Simulation summary

* Re3Se4Te2 (#156), at p = 3 GPa: rev-vdW-DF2 volume 21 Å³/atom
* delafossite CuGaO2 (#166), uniaxial [11-20] strain of +1.5%: PET-OMat-S (machine-learned potential) volume 11 Å³/atom [measured: unstrained CuGaO2 (R-3m): volume = 11.32 Å³/atom (diffraction)]
* TlSe-type InGaSe2 (I4/mcm), +1.2% biaxial strain in the (001) plane: DFT-HSE06 volume 27 Å³/atom
* ThZrTiO6 (#8): DFT-PBEsol volume 14 Å³/atom
* SrAuAs (P-6m2), at 1.5 GPa: PET-MAD-S 1.6 (machine-learned potential) volume 24 Å³/atom
* SnGe (#38), uniaxial [100] strain of -1%: DFT (LDA) volume 22 Å³/atom
* Pb4SSe3 (#65): M06-SX volume 29 Å³/atom
* Zr4NbGa3 (#139): DFT-r2SCAN volume 19 Å³/atom